Simulation summary

BaCu2Se2 in P-3m1, on the lattice of SrCu2Se2
functional: evGW0@PBEsol
theoretical direct band gap: 1.443 eV
expt.: unstrained BaCu2Se2 (Pnma): band gap = 1.63 eV (diffuse reflectance)

NaLuO2 in P63/mmc, at 4 GPa
functional: DSH
theoretical direct band gap: 7.390 eV